{"compound": "ordered PtSe₀.₇₅S₀.₂₅", "space_group": "Pm3̄m", "method": "WC", "calculated band gap Eg [eV]": 0.00}
{"compound": "ordered Si₀.₃₇₅Ge₀.₆₂₅", "space_group": "Cm", "method": "DFT-HSE06", "calculated band gap Eg [eV]": 0.85}
{"compound": "BiRuSb", "space_group": "P2₁/c", "method": "DFT-PBEsol", "calculated band gap Eg [eV]": 0.00}
{"compound": "tetragonal zircon BVO(1 0 0) slab", "space_group": "I4₁/amd", "system": "d_slab = 3.7 Å", "method": "r2SCAN+D3(BJ)-ATM", "calculated band gap Eg [eV]": 3.68}
{"compound": "ordered Mg₀.₂₅Zn₀.₇₅Te(112̄0) slab", "space_group": "P3m1", "system": "d_slab = 6.5 Å", "method": "DFT-HSE06", "calculated band gap Eg [eV]": 2.98, "experiment": "bulk Mg0.25Zn0.75Te (alloy, F-43m): band gap 2.4 eV (UV-vis-NIR transmittance)"}
{"compound": "La3ZnIn2", "space_group": "P-3m1", "method": "DFT-HSE06", "calculated band gap Eg [eV]": 0.00}
{"compound": "Pd3Au4", "space_group": "Immm", "system": "(010) surface, 9.8 Å film", "method": "MS0", "calculated band gap Eg [eV]": 0.00}
{"compound": "Co₅Cr", "space_group": "P1", "method": "PBEsol+DMFT", "calculated band gap Eg [eV]": 0.00}